Cd₂GeSiN₄ [I4̄2m], (001) in-plane biaxial strain of +3%
functional: PET-OMAD-S (machine-learned potential)
mean atomic volume: 12.7 Å³/atom

NiV₃O₈ [Cm]
functional: HSE
mean atomic volume: 11.3 Å³/atom

SnAg₂S₂Te [Cmc2₁], under uniaxial strain of +0.5% in the [100] direction
functional: MACE-MPA-0 (machine-learned potential)
mean atomic volume: 27.9 Å³/atom

Sr₃Ga₃Ge₂TaO₁₄ [P321]
functional: HSE
mean atomic volume: 13.7 Å³/atom

Mg₂GeSiO₆ [Cc], under uniaxial strain of +2.4% in the [001] direction
functional: GGA-PBEsol
mean atomic volume: 10.7 Å³/atom

EuZnIn [Imm2], +0.8% biaxial strain in the (001) plane
functional: SevenNet-0 (machine-learned potential)
mean atomic volume: 25.7 Å³/atom

α-KrF2 [I4/mmm], at 1.5 GPa
functional: HSE06+D3
mean atomic volume: 17.8 Å³/atom

Ni9Al2Si [P4/mmm], at 3 GPa
functional: TM
mean atomic volume: 10.5 Å³/atom

GeI₃ [R3̄], (101̄0) in-plane biaxial strain of +3%
functional: r2SCAN+D3(BJ)
mean atomic volume: 44.9 Å³/atom

Ga₂Ag₂Ca₂Ba [R3̄m]
functional: vdW-DF
remark: doubtful: it relaxed to a cell whose proportions differ from the given one's by over 8%
mean atomic volume: 30.0 Å³/atom

Pd₂V [Immm], (010) in-plane biaxial strain of +2%
functional: PET-MAD-S 1.6 (machine-learned potential)
mean atomic volume: 14.3 Å³/atom
expt.: unstrained Pd2V (Immm): volume = 14.18 Å³/atom (diffraction)

AlZn₄Sc₅ [P4/mmm]
functional: r²SCAN
mean atomic volume: 18.6 Å³/atom

SnLa₄SiGe₄ [P4/m]
functional: GGA-PBEsol
mean atomic volume: 24.4 Å³/atom

Au4AgSn [C2/m]
functional: PET-MAD-S 1.6 (machine-learned potential)
mean atomic volume: 18.6 Å³/atom

ε-FeSi [P213]
functional: PET-OMAD-S (machine-learned potential)
mean atomic volume: 10.7 Å³/atom

Ag2HgSnSe2Te2 [C2]
functional: r²SCAN
mean atomic volume: 30.9 Å³/atom